DFT-PBEsol predicts that W2ZnCdO8 (P2, No. 3) (remark: doubtful) has an orientationally averaged effective hole mass (harmonic average) of 1.066 m0.
DFT-PBEsol gives ordered In0.75Ga0.25P (R3m, No. 160) a theoretical minimum direct band gap of 0.489 eV. Experiment gives In0.75Ga0.25P (P63mc) a band gap of 1.6 eV (nanostructure, 10 K, photoluminescence assigned to band-to-band emission).
DFT-PBE predicts that ordered Sc0.25In0.75N (Pm-3m, No. 221) has a cell parameter a of 4.668 Å, a crystallographic density Dx of 7.273 g/cm³ and a nearest-neighbor distance averaged over all atoms of 2.334 Å.
rSCAN predicts that a nanosheet of ordered Sn0.25Ge0.75Se (biaxial in-plane strain ε = +0.8%) (remark: doubtful: it relaxed to a cell whose proportions differ from the given one's by over 8%) has an effective mass of electrons of 0.56 m0.
DFT-PBEsol gives Ge2HfSiO6 (I4mm, No. 107) (at 6 GPa) a theoretical minimum direct band gap of 1.994 eV.
DFT-PBEsol predicts that ordered Sn0.25Si0.75O2 (Pmmm, No. 47) (under biaxial strain of +2% in the (001) plane, other dimensions fixed) has a nearest-neighbor distance averaged over all atoms of 1.835 Å, a shortest Si nearest-neighbour distance of 1.754 Å and a maximum first-shell bond length around silicon of 1.947 Å.
SevenNet-0 (machine-learned potential) gives HfZrSr2S6 (P-3m1, No. 164) an E_f of -1.66 eV/atom.
PBE0@PBE gives a sheet of InSe (+2.4% uniaxial strain in its plane, at right angles to a shortest lattice vector, other dimensions held) a theoretical minimum direct band gap of 2.600 eV.
PBE0@PBE gives ordered WS0.25Se1.75 (Cm, No. 8) (+3% uniaxial deformation along [100]) a theoretical minimum direct band gap of 2.312 eV.
PET-OMat-S (machine-learned potential) gives GaBN2 (R3m, No. 160) (at 5 GPa) a min. optical phonon freq. at Γ (imag. as negative) of 261.6 cm^-1.
rev-vdW-DF2 predicts that ScBN2 (P-6m2) has a DOS within ~0.2 eV of EF of 0.511 states/eV per atom and a Fermi velocity averaged over the Fermi surface of 1.734 10⁵ m/s.
DFT-PBE predicts that CoIrRu2 (P3m1, No. 156) (-1% isotropic strain within the (0001) plane) has a DOS within ~0.4 eV of EF of 1.013 states/eV per atom, a spin polarisation near the Fermi level of -6.45 %, a maximum site-projected spin moment of 1.779 μ_B, an E_strain of 5.315 meV per atom and an average in-plane stress (σxx + σyy)/2 (tensile > 0) of -6.518 GPa.
DFT-PBE predicts that In3Sc2YN6 (Cm, No. 8) (under biaxial strain of +2.4% in the (001) plane, other dimensions fixed) has a nearest-neighbor distance averaged over all atoms of 2.319 Å, a shortest In nearest-neighbour distance of 2.322 Å and a maximum first-shell bond length around indium of 2.463 Å.
LAK predicts that NaAs (P4/mmm, No. 123) has an atomic volume of 19.7 Å3/atom.
rev-vdW-DF2 predicts that B2O3 (R-3c, No. 167) (under biaxial strain of +3% in the (0001) plane, other dimensions fixed) has an effective mass of electrons of 0.62 m0.
PET-OMat-S (machine-learned potential) predicts that CuRu2Co (P-6m2, No. 187) has a K0 of 212 GPa.